* Bi2Te3 (bismuth(III) telluride) in #166, 2D sheet, 2-layer: LDA (VWN) theoretical Eg 0.50 eV; vs experiment: Bi2Te3 (rhombohedral tetradymite, R-3m): band gap 0.14 eV (film, 10 layers, 300 K, ARPES)
* WMoSe4 in #51, 2D sheet, 2-layer: DFT-LDA VBM depth below vacuum 5.31 eV
* MnP-type NiSi in Pnma, (001) surface, 14.0 Å film: DFT (PBE) average DOS within approximately ±0.2 eV of the Fermi level 0.432 states/eV per atom
* Ti2SiGe (010) surface in #12, 7.3 Å thick: PET-OMat-S (machine-learned potential) E_surf 1.54 J/m²
* rhombohedral lanthanum aluminum oxide (11-20) surface, 10.7 Å thick: PBE+D3 conduction band minimum below the vacuum level 2.59 eV
* ZnS in I-4m2, neutral Zn vacancy, under -1% of biaxial strain in the (001) plane, 32-atom cell, S-rich: DFT (PBEsol) defect formation enthalpy ΔHf 2.38 eV
* rock-salt lead(II) selenide (001) surface, 9.2 Å thick: HSE03 VBM depth below vacuum 4.62 eV
* ZrTiO4 (zirconium titanate) in #119, (100) facet, 3.9 Å thick: DFT (PBE) E_surf 0.54 J/m²
* Na2Li2Ta3NbO12 in #146: DFT (PBE) (remark: doubtful: it includes the strain energy of another functional's geometry) formation energy from the elements -2.63 eV per atom
* Zr3CN2 in P-3m1: PET-MAD-S 1.6 (machine-learned potential) volume per atom 12.5 Å3/atom
* Si3Ge2Sn (11-20) surface in #156, H-capped slab of thickness 6.0 Å: PET-OMAD-S (machine-learned potential) γ (relative to bulk and molecular H2) 0.173 J/m²
* NbWS4 in #12: r2SCAN+rVV10 volume per atom 18.9 Å3/atom